First-principles data

ThOTe (space group P4/nmm) (spin polarisation off) was studied in r2SCAN meta-GGA, where its volume per atom equals 24 Å^3/atom. Experiment gives ThOTe (P4/nmm) a volume of 21.27 Å³/atom (100 K, diffraction).
Ag3PSe4 (space group P21212) was studied in HSE06 hybrid DFT, where its computed lowest direct bandgap equals 1.39 eV.
layered LiTiO2 was studied in r2SCAN meta-GGA, where its bulk modulus B_0 equals 134 GPa.
Y4GaSe3 (space group I4/mmm) was studied in r2SCAN meta-GGA, where its elastic shear modulus equals 48 GPa and its tensile modulus equals 118 GPa.
The (102) surface of BeSiAsP (space group Pmm2) was studied in r2SCAN meta-GGA (remark: may be polar), where its surface formation energy equals 1.3 J m⁻².
Within r2SCAN+rVV10, Na2Sn2O3 (space group I213) is found to have a formation energy from the elements of -1.6 eV per atom.
TiWC2 (space group R-3m) was studied in r2SCAN meta-GGA, where its density ρ equals 10.42 g/cm3, its decomposition energy ΔE_d (compound minus competing phases) equals 110 meV/atom, its E_coh equals 7.47 eV per atom and its electronic density of states at the Fermi level N(E_F) equals 0.29 per eV per atom.
Cs2AlRe(CN)6(1 0 0) (space group Fm-3m) was studied in r2SCAN+rVV10, where its surface formation energy equals 0.7 J m⁻².
Na2CrF4 (space group P21/c) was studied in r2SCAN+U, where its computed lowest direct bandgap equals 2.58 eV.
Within r2SCAN+rVV10, Ba2PdCu (space group P63/mmc) is found to have a computed band gap E_g of 0.0 eV.
Within r2SCAN meta-GGA, Cs2Se2S (space group Pmn21) is found to have a computed band gap E_g of 1.1 eV.
CaScTe2 (space group P-3m1) was studied in r2SCAN meta-GGA, where its maximum on-site magnetic moment equals 0.53 μB, its net magnetization equals 0.00 T, its abs((N_↑ − N_↓)/(N_↑ + N_↓)) at E_F equals 0.00 % and its ferromagnetic stabilization energy relative to the lowest competing magnetic order equals -12.7 meV per magnetic atom.